{"formula": "CuEuAs", "sg": "P4/nmm, no. 129", "xc": "DFT-PBEsol", "net magnetic moment μ [μB/atom]": 2.34, "experiment": "CuEuAs (hexagonal BeZrSi-type, P63/mmc): saturation moment per atom 2.347 μB (single crystal, in a saturating field, 2 K, magnetometry)"}
{"formula": "Gd3AsO7", "sg": "C222_1, no. 20", "case": "at the lattice parameters of Gd3NbO7", "xc": "DFT (r2SCAN)", "net magnetic moment μ [μB/atom]": 1.91}
{"formula": "GaFe2C", "sg": "P6_3/mmc, no. 194", "xc": "MS1", "remark": "not the ground state", "net magnetic moment μ [μB/atom]": 0.70}
{"formula": "gadolinium aluminum garnet (Al5Gd3O12)", "xc": "DFT-PBEsol", "net magnetic moment μ [μB/atom]": 1.05}
{"formula": "Ti2RuO6", "sg": "P312, no. 149", "xc": "hybrid DFT (HSE06)", "net magnetic moment μ [μB/atom]": 0.22}
{"formula": "Ir4FeLa2Ge3", "sg": "P-4m2, no. 115", "xc": "DFT-PBEsol", "remark": "not the ground state", "net magnetic moment μ [μB/atom]": 0.24}
{"formula": "NiRh4", "sg": "R-3m, no. 166", "xc": "hybrid DFT (HSE06)", "net magnetic moment μ [μB/atom]": 0.33}
{"formula": "Co5Al3", "sg": "P3m1", "xc": "HISS", "net magnetic moment μ [μB/atom]": 1.18}
{"formula": "Zn2SmGe2", "sg": "I4/mmm, no. 139", "xc": "PBEsol+SOC", "net magnetic moment μ [μB/atom]": 1.17}
{"formula": "Ga2Ti2Fe", "sg": "P4/mbm, no. 127", "xc": "PBEsol+SOC", "net magnetic moment μ [μB/atom]": 0.17}
{"formula": "MoRb4S4", "sg": "P-43m, no. 215", "xc": "rSCAN", "net magnetic moment μ [μB/atom]": 0.22}
{"formula": "FeV2Si2", "sg": "P4/mbm", "xc": "DFT (r2SCAN)", "net magnetic moment μ [μB/atom]": 0.56}
{"formula": "Pd2PtFe2Mn", "sg": "C2/m, no. 12", "xc": "PBEsol+SOC", "net magnetic moment μ [μB/atom]": 1.74}
{"formula": "MnCoSe2", "sg": "P-4m2", "xc": "hybrid DFT (HSE06)", "remark": "doubtful", "net magnetic moment μ [μB/atom]": 0.50}
{"formula": "CrNb3ZrN5", "sg": "R3m, no. 160", "xc": "TM", "net magnetic moment μ [μB/atom]": 0.23}
{"formula": "Cu2Cr2SbS6", "sg": "C2/m, no. 12", "case": "120° spiral magnetic order", "xc": "hybrid DFT (HSE06)", "net magnetic moment μ [μB/atom]": 0.00}
{"formula": "AuCu3PdDy", "sg": "R3m, no. 160", "xc": "GAM", "net magnetic moment μ [μB/atom]": 0.76}
{"formula": "GaZnRuMn", "sg": "F-43m, no. 216", "case": "AFM ↑↑↓↓", "xc": "DFT (LDA)", "net magnetic moment μ [μB/atom]": 0.00}
{"formula": "Rb2AuNiF6", "sg": "Fm-3m", "case": "on the lattice of Rb2AgNiF6", "xc": "DFT-PBEsol", "net magnetic moment μ [μB/atom]": 0.10}
{"formula": "YCr2Si2", "sg": "I4/mmm", "case": "+2% biaxial strain in the (001) plane", "xc": "DFT-PBEsol", "net magnetic moment μ [μB/atom]": 0.00}
{"formula": "Al2Rh3Fe", "sg": "P4/mmm, no. 123", "case": "ε_biax = -1.6% in the (001) plane", "xc": "rSCAN", "net magnetic moment μ [μB/atom]": 0.73}
{"formula": "FeRuP2", "sg": "P2_1/m, no. 11", "case": "biaxially strained by +1% in the (001) plane, cell otherwise fixed", "xc": "DFT (r2SCAN)", "net magnetic moment μ [μB/atom]": 0.11}
{"formula": "Au3Pt4Mn2Fe3", "sg": "P2/m, no. 10", "xc": "DFT-PBEsol", "net magnetic moment μ [μB/atom]": 0.94}
{"formula": "Cu7Nb", "sg": "Fm-3m, no. 225", "case": "ε_biax = +0.8% in the (001) plane", "xc": "DFT-PBEsol", "remark": "doubtful: a missing or small moment may come from starting with too little spin, or none", "net magnetic moment μ [μB/atom]": 0.00}